InGa2Al3As6 (space group P3m1), +4.5% biaxial strain in the (0001) plane; r2SCAN+D3(BJ)-ATM; V/N: 25.2 Å^3/atom
In$_{4}$NAs$_{3}$ (space group No. 160), biaxially strained by -2.4% in the (0001) plane; PET-OMat-S (machine-learned potential); V/N: 25.2 Å^3/atom
Zr$_{2}$CAs (space group No. 194); r²SCAN; V/N: 16.5 Å^3/atom
SnGe (space group P-6m2); r2SCAN+SOC; V/N: 28.8 Å^3/atom
BiMgRb (space group No. 129), biaxially strained by -2.25% in the (110) plane; B1WC; V/N: 33.7 Å^3/atom
InSbSe4 (space group C2/m); PET-OMAD-S (machine-learned potential); V/N: 24.1 Å^3/atom
Cs<sub>2</sub>K<sub>2</sub>Sb<sub>2</sub>Zn (space group R-3m, No. 166); SOGGA; V/N: 45.2 Å^3/atom
barium monoferrite (Fe$_{2}$BaS$_{4}$) (space group No. 87); SevenNet-l3i5 (machine-learned potential); V/N: 20.6 Å^3/atom
Li3AuCl4 (space group R3m); HSE06; V/N: 21.9 Å^3/atom
ZrNi2P2 (space group I4/mmm); PET-OMat-S (machine-learned potential); V/N: 13.1 Å^3/atom
SnFBr (space group No. 129); PET-OMAD-S (machine-learned potential); V/N: 20.8 Å^3/atom
wolframite-type TaGaO$_{4}$, uniaxially strained by -0.5% along [100]; r²SCAN; V/N: 10.6 Å^3/atom
Gd3YIr6Ga2 (space group R3m); GGA-PBEsol; V/N: 17.6 Å^3/atom
AlCdSbSe (space group No. 160), biaxially strained by -1.2% in the (0001) plane; PET-OMat-S (machine-learned potential); V/N: 29.4 Å^3/atom
Cu2ZnSiS2Te2 (space group C2); PBEsol+D3(BJ); V/N: 20.7 Å^3/atom
PbCa$_{3}$S$_{4}$ (space group No. 123), under 2 GPa; PET-OMAD-S (machine-learned potential); V/N: 22.6 Å^3/atom
Cd$_{5}$ZnTe$_{6}$ (space group No. 146); MACE-MPA-0+D3(BJ) (machine-learned potential); V/N: 33.9 Å^3/atom
RhAsSe (space group No. 198); PET-OMAD-S+D3(BJ) (machine-learned potential); V/N: 16.8 Å^3/atom
zinc-blende HgSe (space group No. 216), biaxially strained by +2% in the (110) plane; GGA-PBEsol; V/N: 29.4 Å^3/atom; vs experiment: unstrained HgSe (F-43m): volume 28.15 Å³/atom (diffraction)
YAl2B2N5 (space group Imm2); LDA; V/N: 9.2 Å^3/atom
ordered RbHg$_{0.5}$Zn$_{0.5}$F$_{3}$ (space group No. 225); BEEF-vdW; V/N: 17.6 Å^3/atom
Cd$_{2}$Zn (space group No. 225); optB88-vdW; V/N: 22.5 Å^3/atom
TlTeS (space group P1), +1.5% biaxial strain in the (001) plane; rev-vdW-DF2; V/N: 31.1 Å^3/atom
YCuGe (space group P63mc); LDA; V/N: 17.7 Å^3/atom